PET-OMAD-S (machine-learned potential) run on Mo3 Nb1 (Immm), P = 8 GPa finished: average volume per atom = 15.3 Å³ per atom
rVV10 run on TeSe2 (C2), +0.8% uniaxial strain along [010] (remark: doubtful: it relaxed to a cell whose proportions differ from the given one's by over 8%) finished: average volume per atom = 29.4 Å³ per atom
PBEsol run on MgSO4 (I41/amd) finished: average volume per atom = 10.2 Å³ per atom [measured: MgSO4 (Pnma): volume = 11.39 Å³/atom (300 K, diffraction)]
HSE06 run on Cd1 Cu1 O1 S1 (P4/nmm) (remark: doubtful: it relaxed to a cell whose proportions differ from the given one's by over 8%) finished: average volume per atom = 17.9 Å³ per atom
PBEsol run on Mo1 Ni4 Pd1 (F-43m) finished: average volume per atom = 11.7 Å³ per atom
PBEsol run on As6 B1 Ga5 (Pmm2) finished: average volume per atom = 20.9 Å³ per atom
MACE-MPA-0+D3(BJ) (machine-learned potential) run on Sc3VO4Cl4 (Fmm2) finished: average volume per atom = 18.3 Å³ per atom
r2SCAN+rVV10 run on Ag1 Fr1 S1 (Cmcm) finished: average volume per atom = 36.9 Å³ per atom
r²SCAN run on Mg1 Sr1 (Pmma) finished: average volume per atom = 37.0 Å³ per atom
r²SCAN run on CaPdO3 (P63mc) finished: average volume per atom = 13.4 Å³ per atom
r²SCAN run on rutile-type ZrO2, P = 6 GPa finished: average volume per atom = 12.5 Å³ per atom [measured: ZrO2 (P21/c) at ambient pressure: volume = 11.88 Å³/atom (diffraction)]
GFN1-xTB (tight binding) run on InGa2P3 (I-4m2), at 4 GPa finished: average volume per atom = 22.3 Å³ per atom
N12 run on double perovskite Ba2ScNbO6 finished: average volume per atom = 13.6 Å³ per atom
GFN1-xTB (tight binding) run on Se3 Zr1 (P21/m) finished: average volume per atom = 22.0 Å³ per atom [measured: volume = 23.74 Å³/atom (diffraction)]
WC run on Ag2 Ga1 In1 Se4 (I-4) finished: average volume per atom = 25.9 Å³ per atom
HISS run on Cu1 Pd5 (P4/mmm) finished: average volume per atom = 14.5 Å³ per atom
HSE06 run on Bi1 Ga1 In1 P1 (P3m1) finished: average volume per atom = 28.5 Å³ per atom
MACE-MPA-0 (machine-learned potential) run on eta-AuSn4 (Ccce) finished: average volume per atom = 26.2 Å³ per atom [measured: AuSn4 (Aea2): volume = 24.84 Å³/atom (diffraction)]
PBEsol run on N5 Ta3 Ti1 V1 (P3m1) finished: average volume per atom = 10.0 Å³ per atom
MACE-MPA-0 (machine-learned potential) run on Mg2 Pb3 S5 (R-3m) finished: average volume per atom = 23.2 Å³ per atom
PET-OMat-S (machine-learned potential) run on Sc2SiGeO7 (Cm) finished: average volume per atom = 12.3 Å³ per atom
r²SCAN run on Fe1 Nb1 Ru1 Sc1 (F-43m) finished: average volume per atom = 15.2 Å³ per atom
r²SCAN run on magnesite (MgCO3), uniaxial strain ∥ [1-100]: -4.5% finished: average volume per atom = 9.1 Å³ per atom [measured: unstrained MgCO3 (R-3c): volume = 9.30 Å³/atom (diffraction)]
PET-OMat-S (machine-learned potential) run on Al2 C1 S1 (I-42d) finished: average volume per atom = 15.5 Å³ per atom